Computed values

Task: estimate the HSE06@PBE result for Ca₃SiSe (#74) ((001) biaxial strain, ε = -3%).
Answer: theoretical Eg (direct) 0.844 eV

Q: What does HSEsol give for In₃PAs₂ (#186)?
A: The theoretical Eg (direct) is 0.648 eV.
Measurements on In3PAs2 (alloy, F-43m) find a band gap of 0.7 eV (0 K, transmission edge and photoluminescence).

Task: estimate the HSE06 hybrid DFT result for a nanosheet of GeSb₂SeTe₃.
Answer: theoretical Eg (direct) 1.151 eV

Task: estimate the GW (G0W0@PBE) result for ordered Ge₀.₅Si₀.₅O₂ (#65) (uniaxial strain ε = +1.5% along [100]).
Answer: theoretical Eg (direct) 4.954 eV

Q: What does HSE06 hybrid DFT give for cubic K₃Bi?
A: The theoretical Eg (direct) is 0.772 eV.

Q: What does DFT (PBEsol) give for 3C-SiC (#216)?
A: The theoretical Eg (direct) is 4.443 eV.
Experimentally, SiC (F-43m) has a smallest direct gap of 6.0 eV (3C, 298 K).

Q: What does PBE0@PBE give for ordered CdSe₀.₅Te₀.₅ (#115)?
A: The theoretical Eg (direct) is 1.994 eV.

Q: What does DFT-LDA give for a nanosheet of niobium rhenium sulfide (NbReS₄)?
A: The theoretical Eg (direct) is 1.514 eV.

Q: What does LDA+SOC give for WS2 (P63/mmc) (on the lattice of WSe2)?
A: The theoretical Eg (direct) is 1.122 eV.
In experiments on unstrained WS2 (P63/mmc), the smallest direct gap is 2.0 eV (300 K, A exciton transition energy, exciton binding not added).

Task: estimate the rSCAN result for ordered Sc₀.₅Al₀.₅N (#187).
Answer: theoretical Eg (direct) 2.357 eV

Task: estimate the HSE06@PBE result for AlTaO4 (C2/m) (+3% uniaxial strain along [010]).
Answer: theoretical Eg (direct) 6.114 eV

Task: estimate the GW (G0W0@PBE) result for InGa2P3 (Cm) (+2.25% uniaxial strain along [100]).
Answer: theoretical Eg (direct) 1.762 eV

Task: estimate the PBE0@PBE result for In₃GaSe₂S₂ (#156) (+3% equibiaxial strain in (0001), other strain components zero).
Answer: theoretical Eg (direct) 1.048 eV

Q: What does DFT (PBE) give for Sr₄SiIBr₃ (#215)?
A: The theoretical Eg (direct) is 0.257 eV.

Q: What does GW (G0W0@PBE) give for Mg₂GeSiN₄ (#82) (5 GPa)?
A: The theoretical Eg (direct) is 4.900 eV.

Task: estimate the HSE06 hybrid DFT result for iron arsenide (FeAs₂) (#58).
Answer: theoretical Eg (direct) 1.416 eV

Q: What does PBE+D3(BJ) give for ordered Hf₀.₅Zr₀.₅Cl₄ (#3) ((001) biaxial strain, ε = +1.5%)?
A: The theoretical Eg (direct) is 3.641 eV.

Q: What does HSE06@PBE give for Pb2MgF6 (P-3m1) (on the lattice of Ca2MgF6)?
A: The theoretical Eg (direct) is 5.811 eV.

Task: estimate the HSE06@PBE result for Mo4S5Te3 (Pm) (+1% uniaxial strain along [010]).
Answer: theoretical Eg (direct) 1.504 eV

Task: estimate the optB88-vdW result for SrH₄O₃ (#26) (+1.6% equibiaxial strain in (100), other strain components zero).
Answer: theoretical Eg (direct) 4.370 eV

Task: estimate the DFT (PBEsol) result for cubic perovskite NaTaO₃ ((001) biaxial strain, ε = +1%).
Answer: theoretical Eg (direct) 2.957 eV
Experiment gives unstrained NaTaO3 (perovskite, Pnma) a band gap of 4.0 eV (approximate).

Task: estimate the HSE06@PBE result for NbS2Cl2 (C2/m).
Answer: theoretical Eg (direct) 2.266 eV

Q: What does mBJ give for Ge2Si (Imma) (+2.25% shear strain between [001] and [100])?
A: The theoretical Eg (direct) is 0.952 eV.

Task: estimate the HSE06@PBE result for cesium indium chloride (CsInCl₂) (#63).
Answer: theoretical Eg (direct) 2.683 eV

Task: estimate the PBE0 result for yttrium aluminum oxide (YAlO₃) (#62).
Answer: theoretical Eg (direct) 8.248 eV

Q: What does DFT (PBEsol) give for LiAsF₆ (#148) (applied [112̄0]–[11̄00] shear of +3.38%)?
A: The theoretical Eg (direct) is 5.009 eV.

Q: What does HSE06@PBE give for MgSn2O3 (P21/m)?
A: The theoretical Eg (direct) is 1.989 eV.

Q: What does DFT (PBE) give for rubidium fluoride (RbF) (#221)?
A: The theoretical Eg (direct) is 5.888 eV.
Measurements on RbF (rock salt, Fm-3m) find a band gap of 10.3 eV (mostly low-temperature values).

Q: What does HSE06 hybrid DFT give for lithium lanthanum titanium oxide (LiLaTi₂O₆) (#121) (3 GPa)?
A: The theoretical Eg (direct) is 3.580 eV.

Q: What does HSE06@PBE give for ordered GeSe₀.₅Te₀.₅ (#8) (applied [100]–[010] shear of +1.2%) (remark: doubtful: a label or description may not fit the structure that was computed)?
A: The theoretical Eg (direct) is 0.968 eV.

Task: estimate the HSE03 result for CuAlC₂O₆ (#148) ((0001) biaxial strain, ε = -1.5%).
Answer: theoretical Eg (direct) 3.143 eV

Task: estimate the GW (G0W0@PBE) result for MgGeN₂ (#156) (applied [11̄00]–[0001] shear of +4.5%).
Answer: theoretical Eg (direct) 1.252 eV
When MgGeN2 (Pna21) is measured, the band gap is 4.28 eV (film, optical transmittance).